Calculated properties

rhombohedral AuCa2O2Cl (R-3m), +2% biaxial strain in the (0001) plane
functional: DFT (LDA)
remark: doubtful
harmonic mean of the directional hole effective masses: 6.213 m0

orthorhombic NbBiO4 (Cmc2_1), +1% uniaxial strain along [100]
functional: DFT-r2SCAN
cell volume per atom: 13.9 A^3/atom
measured: unstrained NbBiO4 (P-1): volume 13.55 Å³/atom (diffraction)

orthorhombic TiZrSc6 (Pmm2)
functional: DFT-r2SCAN
remark: doubtful: differences from other cells or methods may come from unequal k-meshes, smearings or other settings
maximum local spin moment: 1.637 Bohr magnetons

BaIn (P-1)
functional: DFT-HSE06
density of electronic states g(E) within roughly 0.4 eV on either side of the Fermi level: 0.474 states/eV per atom

orthorhombic AgC2N3 (Pnma), +2.4% biaxial strain in the (100) plane, other dimensions held
functional: DFT-r2SCAN
remark: doubtful
harmonic mean of the directional hole effective masses: 1.233 m0

monoclinic Mn4CaBaAs4 (Pm), -1% biaxial strain in the (001) plane
functional: PBEsol+DMFT
maximum PM-phase persistent d-shell moment: 2.976 Bohr magnetons
max. instantaneous d moment: 3.282 Bohr magnetons

stannite CdCu2SiTe4, -1.2% biaxial strain in the (110) plane
functional: DFT-PBEsol
average electron effective mass: 0.17 m0

tetragonal In5Ti4Zn (P4/mmm)
functional: DFT-r2SCAN
formation energy per atom: -0.15 eV atom⁻¹